Computed values

Formula  Space group  Case  Method  Remark  Result  observed
Ti6GaPb  P-6m2  +3% uniaxial strain along [11-20]  PET-OMat-S (machine-learned potential)  -  mean atomic volume 17.6 A^3/atom  -
Al1 As5 B4  No. 42  -  DFT-LDA  -  DOS within ~0.2 eV of EF 0.238 states/eV per atom  -
Ga1 Ge2 Sb1 Te5  No. 156  -  DFT-LDA  -  mean atomic volume 27.0 A^3/atom  -
CuAu-I ordered In0.5Ga0.5As  -  -  DFT (PBEsol)  -  lowest ω_opt(Γ) (< 0 if imaginary) 57.74 1/cm  -
alpha-cristobalite SiO2  -  +6.75% shear, axes [001] and [100]  PET-MAD-S 1.6 (machine-learned potential)  -  elastic strain energy 14.10 meV per atom; shear stress τ 4.484 GPa  -
F3 Hg1 Ni1  No. 221  FM state  DFT (PBEsol)  -  total magnetic moment per atom 0.41 μB/atom  -
Cu  No. 225  -  GFN1-xTB (tight binding)  -  longitudinal wave velocity of the polycrystalline aggregate 3.623 km/s; polycrystalline shear wave velocity 1.635 km/s; ΘD (elastic) 227.9 K  longitudinal speed of sound = 4700 m/s (mean value), transverse speed of sound = 2.27 km/s (approximate), Debye temperature = 343 K (compiled low-temperature limit)
Sr2WO5  C2/m  -  DFT (PBE)  -  electron effective mass m* 0.78 m₀  -
C1 Hf1 Si1 Ta1  No. 160  at 10 GPa  r2SCAN meta-GGA  -  lattice parameter a 3.149 Å; c-axis length 19.57 Å; volumetric mass density 11.84 g/cc; mean nearest-neighbour (NN) spacing 2.311 Å; average distance from the Hf site to its 3 nearest neighbors 2.219 Å  -
Ge2ZrSiO6  Amm2  -  r2SCAN meta-GGA  -  mean atomic volume 12.7 A^3/atom  -
Hg1 K1 Mg1 Nd1  No. 216  -  MS2  -  total magnetic moment per atom 1.10 μB/atom  -
WTeSe  -  sheet  HSE06 hybrid DFT  -  ionisation energy 5.18 eV  -
ordered NbS1.5Se0.5  No. 156  -  PBE+D3(BJ)  -  mean atomic volume 19.3 A^3/atom  -
ordered Al0.75Ga0.25As  No. 215  -  DFT (PBEsol)  without LO-TO splitting  highest-frequency Γ mode without LO–TO splitting 372 1/cm  -
ordered Ga0.5In1.5O3  No. 6  uniaxial strain ε = +1% along [100]  PET-OMat-S (machine-learned potential)  -  mean atomic volume 13.0 A^3/atom  -
Mn2 Sb1  No. 129  -  DFT-LDA  not the ground state  DOS within ~0.2 eV of EF 0.882 states/eV per atom; spin polarization around the Fermi energy -37.92 %; largest single-site spin moment (m_max) 3.273 Bohr magnetons  ordered moment = 3.87 μB (Cu2Sb type, for Mn, site M(II))
ordered Si0.5Ge2.5N4  No. 6  biaxial ε∥ = -1.5%, (001) plane  DFT (PBEsol)  -  mean atomic volume 11.8 A^3/atom  -
Ga1 Se1 Te1 Tl1  No. 187  -  PBE+D3(BJ)  -  mean atomic volume 30.4 A^3/atom  -
N4 Sn3  No. 220  at 20 GPa  MACE-MPA-0 (machine-learned potential)  -  mean atomic volume 11.0 A^3/atom  -
Bi1 Ni1  No. 194  at the lattice parameters of NiSb  TPSS  -  theoretical band gap Eg 0.00 eV  unstrained Bi1 Ni1 (B8_1, P63/mmc): band gap = 0 eV (a metal, no gap)
bcc Mg  -  -  revPBE  -  theoretical band gap Eg 0.00 eV  Mg (phase not stated): band gap = 0 eV (a metal, no gap)
Al4 B4 N5 P3  No. 6  -  PET-OMat-S (machine-learned potential)  -  incompressibility 160 GPa  -
Ga1 O4 V1  No. 65  -  r2SCAN meta-GGA  -  theoretical band gap Eg 0.67 eV  -
Al1 C1 O1 W1  No. 156  -  DFT (PBEsol)  -  DOS within ~0.2 eV of EF 0.429 states/eV per atom; ⟨vF⟩ 3.299 10⁵ m/s; Drude plasma energy ħω_p averaged over directions 3.537 eV; basal-plane Drude plasma energy ħω_p 3.821 eV; bare c-axis plasma frequency ωp,c 2.885 eV; mean ρ0 × λ over crystal directions 14.55 10⁻¹⁶ Ω m²  -
monoclinic NaOH  -  -  DFT (PBE)  -  theoretical lowest direct bandgap 3.128 eV  -
ordered Ta0.25Nb0.75S2  No. 10  -  DFT (PBEsol)  -  heat of formation -0.98 eV per atom  -
As6 Ga1 In5  No. 115  at 1.5 GPa  DFT (PBEsol)  -  mean atomic volume 26.7 A^3/atom  -
L10 NiCu  -  biaxial ε∥ = -0.8%, (001) plane  EAM (force field)  without LO-TO splitting  highest-frequency Γ mode without LO–TO splitting 277 1/cm  -
Ga1 Ge2 In1 Se5  No. 156  -  rVV10  -  volumetric mass density 5.505 g/cc; mean nearest-neighbour (NN) spacing 2.740 Å; lattice parameter a 3.986 Å; c-axis length 15.89 Å; average distance from the In site to its 6 nearest neighbors 2.838 Å  -
Li13 Sn5  No. 164  -  r2SCAN+D3(BJ)-ATM  -  theoretical band gap Eg 0.00 eV  -
Al1 Ga1 In2 P4  No. 160  -  DFT-LDA  -  mean atomic volume 22.3 A^3/atom  -
Mo1 S8 V2 W1  No. 187  -  DFT-LDA  -  DOS within ~0.4 eV of EF 0.389 states/eV per atom; largest single-site spin moment (m_max) 0.000 Bohr magnetons  -